Simulation summary

According to PBE+D3(BJ), MoS2Se2Ti (P3m1) has an average DOS within approximately ±0.4 eV of the Fermi level of 0.272 states/eV per atom.

According to GGA-PBEsol, the point defect Al_Si (site 5 of 11) in PbSi11 (P3m1) (1 in 44) has an average DOS within approximately ±0.4 eV of the Fermi level of 0.096 states/eV per atom.

According to r²SCAN, CuInO4Sn (Imma) has an average DOS within approximately ±0.4 eV of the Fermi level of 0.185 states/eV per atom, a spin polarisation near the Fermi level of -65.38 % and a largest atomic spin magnetic moment of 0.266 μ_B.

At the WC level, AlB2Mn2 MAB phase (Cmmm) shows an average DOS within approximately ±0.4 eV of the Fermi level of 0.597 states/eV per atom, a spin polarisation near the Fermi level of 11.50 % and a largest atomic spin magnetic moment of 0.278 μ_B. In the lab, AlB2Mn2 (Cmmm) shows an ordered moment of 0.71 μB (for Mn, 1.6 K, neutron powder diffraction).

At the r²SCAN level, Ru2ZnGe (P4/mmm) shows an average DOS within approximately ±0.4 eV of the Fermi level of 0.815 states/eV per atom.

According to r²SCAN, O substituting for N in Zr2CN (Pmmm) (under +3% of biaxial strain in the (100) plane ({110} on the underlying cubic axes), 1 in 8) has an average DOS within approximately ±0.4 eV of the Fermi level of 0.256 states/eV per atom.

At the GGA-PBEsol level, In7Pt3 (Im-3m) (remark: doubtful) shows an average DOS within approximately ±0.4 eV of the Fermi level of 0.240 states/eV per atom.

According to SCAN, the point defect C_i^0 in CN2Ti3 (P-3m1) (24-atom cell) has an average DOS within approximately ±0.4 eV of the Fermi level of 0.350 states/eV per atom.

According to PW91, the point defect As_Si in Si2Ta (P3_212) (1 in 18) has an average DOS within approximately ±0.4 eV of the Fermi level of 0.301 states/eV per atom.

According to GGA-PBEsol, Al2Ti (Cmcm) has an average DOS within approximately ±0.4 eV of the Fermi level of 0.690 states/eV per atom.

At the GGA-PBE level, MnZn (Pm-3m) shows an average DOS within approximately ±0.4 eV of the Fermi level of 0.558 states/eV per atom, a spin polarisation near the Fermi level of -43.54 % and a largest atomic spin magnetic moment of 2.721 μ_B. Experiment gives Mn0.50Zn0.50 (alloy, β1, CsCl type, Pm-3m) an ordered moment of 3.4 μB (for Mn, canted, total Mn moment, neutron diffraction).

According to GGA-PBE, the point defect O_N (site 3 of 4) in CN4Ti4V (R3m) (8.33% O) has an average DOS within approximately ±0.4 eV of the Fermi level of 0.486 states/eV per atom, a spin polarisation near the Fermi level of 9.33 %, a net magnetic moment of the simulation cell (spin only) of 1.894 μ_B and a largest atomic spin magnetic moment of 0.651 μ_B.

At the vdW-DF-cx level, the point defect P_S in 1T-S2V (P-3m1) (1 in 18) shows an average DOS within approximately ±0.4 eV of the Fermi level of 0.625 states/eV per atom.

At the GGA-PBEsol level, the point defect Cu_Pd in Co2PdSi6 (P-3m1) (1 in 4) shows an average DOS within approximately ±0.4 eV of the Fermi level of 0.248 states/eV per atom.

According to GGA-PBEsol, Mg substituting for Ti in TiB (Pnma) (1 in 16) has an average DOS within approximately ±0.4 eV of the Fermi level of 0.519 states/eV per atom.

According to GGA-PBEsol, the point defect In_Sn in LiSnSr (P6_3/mmc) (8.33% In) has an average DOS within approximately ±0.4 eV of the Fermi level of 0.251 states/eV per atom.